Benchmark for MoSi2-type OsAl2

### Lattice constant c
| source | value | notes |
|---|---|---|
| measured | 8.302 Å | - |
| DFT (LDA) | 8.234 Å | calculated |
| DFT-PBE | 8.338 Å | calculated |
| r2SCAN-L | 8.279 Å | calculated |
| DFT-PBEsol | 8.296 Å | calculated |
| revTPSS | 8.313 Å | calculated |
| AM05 | 8.306 Å | calculated |
| DFT-r2SCAN | 8.304 Å | calculated |
| vdW-DF3-opt2 | 8.3 Å | calculated |
| r2SCAN+rVV10 | 8.297 Å | calculated |
| DFT-HSE06 | 8.286 Å | calculated |
| optB86b-vdW | 8.308 Å | calculated |
| BLYP | 8.362 Å | calculated |
| OFR2 | 8.277 Å | calculated |
| PBE0 | 8.296 Å | calculated |

### Lattice constant a
| source | value | notes |
|---|---|---|
| measured | 3.162 Å | - |
| BEEF-vdW | 3.183 Å | calculated |
| rVV10 | 3.199 Å | calculated |
| DFT-r2SCAN | 3.156 Å | calculated |
| rev-vdW-DF2 | 3.174 Å | calculated |
| DFT-PBE | 3.183 Å | calculated |
| PBE+D3 | 3.152 Å | calculated |
| DFT-PBEsol | 3.156 Å | calculated |
| r2SCAN+D4 | 3.149 Å | calculated |
| BLYP | 3.227 Å | calculated |
| r2SCAN+rVV10 | 3.151 Å | calculated |
| PBE0 | 3.151 Å | calculated |
| LAK | 3.169 Å | calculated |
| DFT-HSE06 | 3.151 Å | calculated |
| DFT (LDA) | 3.134 Å | calculated |